1. alpha-MnTe [P63/mmc], -4.5% uniaxial strain along [0001], other dimensions held: PW91 magnetic moment 0.00 μ_B/atom
2. NbTi₃O₈ [#115]: WC magnetic moment 0.07 μ_B/atom
3. CrMo₃N₄ [#12]: DFT-LDA magnetic moment 0.00 μ_B/atom
4. CrN [P63/mmc], on the lattice of MoN: DFT (PBE) magnetic moment 0.32 μ_B/atom
5. Ni₃CrGe₂ [#62]: DFT (PBE) magnetic moment 0.00 μ_B/atom
6. Mn4InAlB4 [Cmmm]: DFT (PBEsol) magnetic moment 0.10 μ_B/atom
7. Ti₄Fe₃SrO₁₂ [#204]: DFT (r2SCAN) magnetic moment 0.60 μ_B/atom
8. NbMo2ReS8 [P-6m2], -1.5% biaxial strain in the (0001) plane: DFT-LDA magnetic moment 0.00 μ_B/atom
9. V₂Ta₄SrO₁₆ [#38]: DFT (r2SCAN) magnetic moment 0.00 μ_B/atom
10. ScCo2 [Fd-3m]: DFT (r2SCAN) magnetic moment 0.68 μ_B/atom
11. OsTaLi₂O₆ [#146]: LAK magnetic moment 0.30 μ_B/atom
12. Sn₂Fe₃Mn₃ [#187]: DFT (PBE) magnetic moment 1.43 μ_B/atom
13. Al₂CoIr [#123]: DFT-LDA magnetic moment 0.00 μ_B/atom
14. CoCuIn2 [P-6m2]: revPBE magnetic moment 0.21 μ_B/atom
15. V₁₀BGe₆ [#162]: DFT (PBE) magnetic moment 0.00 μ_B/atom
16. NaCl-type terbium(III) nitride: DFT (r2SCAN) magnetic moment 3.03 μ_B/atom [experimental value: saturation moment per atom = 3.15 μB (0 K)]
17. CuCo₂ [#140]: DFT (PBE) magnetic moment 1.11 μ_B/atom
18. orthorhombic lanthanum vanadium trioxide, +1% biaxial strain in the (001) plane: DFT (PBE) magnetic moment 0.40 μ_B/atom
19. InFe2GaO6 [P-3m1], spins alternating (0001) planes: PBE+U magnetic moment 0.00 μ_B/atom
20. NiPt₂Fe [#123]: DFT (PBE) magnetic moment 1.19 μ_B/atom
21. L12 Ni₃Fe, +1% uniaxial strain along [001]: WC magnetic moment 1.18 μ_B/atom [experimental value: unstrained Ni3Fe (Cu3Au type, Pm-3m): saturation moment per atom = 1.2 μB (0 K, ordered state)]
22. NaFeO2 [P41212], started as P41212: SCAN (remark: not the ground state) magnetic moment 1.25 μ_B/atom [experimental value: NaFeO2 (R-3m): saturation moment per atom = 1.25 μB (in a saturating field, pulsed-field magnetization to 25 T)]
23. MgCr4Se8 [R3m]: hybrid DFT (HSE06) magnetic moment 0.79 μ_B/atom
24. Mg₂Mn₆CN [#123]: revPBE magnetic moment 1.23 μ_B/atom
25. α-elemental iron, +1.5% biaxial strain in the (001) plane: DFT (PBE) magnetic moment 2.19 μ_B/atom [experimental value: unstrained Fe (Im-3m): saturation moment per atom = 2.22 μB (bulk)]
26. V₂GdLaO₆ [#123]: PBE+U (remark: not the ground state; doubtful) magnetic moment 0.95 μ_B/atom
27. MnZnSeS [#156]: DFT (PBE) magnetic moment 1.25 μ_B/atom
28. CoMn [#221], -1.5% biaxial strain in the (111) plane: SCAN magnetic moment 2.06 μ_B/atom
29. SnNiO₂Cl₂, isolated sheet, -0.75% uniaxial strain along a shortest lattice vector: PBE+U magnetic moment 0.33 μ_B/atom
30. Mn₂YbSb₂ [#164], -1% biaxial strain in the (0001) plane: DFT (PBEsol) (remark: 4f moments left out) magnetic moment 0.00 μ_B/atom
31. Fe₂BaP₂O₈ [#2], +2.4% uniaxial strain along [010]: DFT (r2SCAN) magnetic moment 0.62 μ_B/atom
32. VTiHf₂O₈ [#12], -1.6% biaxial strain in the (001) plane: DFT (PBEsol) magnetic moment 0.08 μ_B/atom